First-principles data

Compound, Space group, Case, Functional, Remark, Result, experiment
MoPt2, No. 71, "biaxial ε_∥ = +0.8%, (100) plane", MEAM (force field), -, average volume per atom 15.0 A^3/atom, unstrained MoPt2 (Immm): volume 15.06 Å³/atom (diffraction)
Mg2Zn3S3Te2, No. 160, -, DFT (PBEsol), -, ΔH_f -0.84 eV per atom, -
Sc2RuMg2, I4/mmm, -, PET-OMat-S (machine-learned potential), -, average volume per atom 20.9 A^3/atom, -
NbVMo, P3m1, -, hybrid DFT (HSE06), -, Debye temperature from elastic constants 380.9 K, -
BaCuGe3, No. 107, -, PET-OMat-S (machine-learned potential), -, Hill-averaged shear modulus G_H 28.27 GPa; modulus of elasticity (Hill average) 73.04 GPa; elastic tensor component C11 85.38 GPa; elastic tensor component C12 52.97 GPa; elastic tensor component C13 40.48 GPa; elastic tensor component C33 87.72 GPa, -
Y2TeSeF2, No. 12, "biaxial ε_∥ = -0.5%, (010) plane", DD-RSH-CAM, -, calculated E_g^dir 2.100 eV, -
Ta3Mn, No. 123, -, PET-OMat-S (machine-learned potential), without LO-TO splitting, highest Γ-point phonon frequency 252 cm^-1, -
Th2NSbO, P3m1, -, DFT (PBEsol), -, average volume per atom 21.0 A^3/atom, -
BaWAs3, C2/m, at 3 GPa, DFT (PBEsol), -, lowest optical-branch frequency at the BZ center (negative for an imaginary mode) 56.86 cm^-1, -
In3AsO4, No. 173, -, hybrid DFT (HSE06), -, lowest optical-branch frequency at the BZ center (negative for an imaginary mode) 31.55 cm^-1, -
W2P, No. 140, -, DFT (r2SCAN), -, ΔH_f -0.02 eV per atom, -
Sc2Se2O6ClF, No. 6, -, hybrid DFT (HSE06), -, calculated E_g^dir 5.728 eV, -
Al3GaSb2Bi2, Fmm2, -3% uniaxial strain along [010], hybrid DFT (HSE06), -, average volume per atom 30.1 A^3/atom, -
Cd7S4Te3, No. 160, -, Stillinger-Weber (force field), without LO-TO splitting, highest Γ-point phonon frequency 360 cm^-1, -
Rh2Ru, No. 71, -, PET-OMAD-S (machine-learned potential), -, bulk modulus B 292 GPa, -
TiNi3, No. 69, -, LAK, -, average DOS within approximately ±0.4 eV of the Fermi level 0.872 states/eV per atom, -